First-principles data

Mg3ZnO4 in P4/mmm, -4.5% uniaxial strain along [100], other dimensions held; r2SCAN; energy difference ΔE with respect to the unstrained lattice: 23.07 meV/atom; uniaxial stress (tension positive): -18.14 GPa
Cs2Hg3S8Sn2 in P-1, #2; r2SCAN+rVV10 (remark: doubtful: it includes the strain energy of another functional's geometry); formation energy per atom: -0.7 eV atom⁻¹
LaCu2Al in P63/mmc; PET-OMat-S (machine-learned potential) (remark: without LO-TO splitting); highest-frequency Γ mode without LO–TO splitting: 298 cm-1
magnesium telluride in Cmc21, #36; PET-MAD-S 1.6 (machine-learned potential); V/N: 34 Å³/atom; vs expt.: MgTe (P63mc): volume 32.42 Å³/atom (diffraction)
PdRuZn2 in P4/mmm, #123; WC; D(E) averaged from about 0.2 eV below to about 0.2 eV above EF: 0.890 states/eV per atom; average electron speed at the Fermi level: 3.347 10⁵ m/s
Mg4OSb2 in I4/mmm, #139, using the Mg4Bi2O cell parameters; PBEsol; minimum optical phonon frequency ω_min at the Γ point (imaginary modes negative): 82.15 cm-1
B4P2AsSb in P3m1; PET-OMat-S (machine-learned potential); V/N: 14 Å³/atom
Al5NbNi4 in P4/mmm, #123; MACE-MPA-0 (machine-learned potential); elastic constant C44: 124.0 GPa; ν (Hill average): 0.305; longitudinal sound speed in the polycrystalline material: 6.798 km s⁻¹; polycrystalline transverse sound velocity: 3.602 km s⁻¹; θD from the mean sound velocity: 511.1 K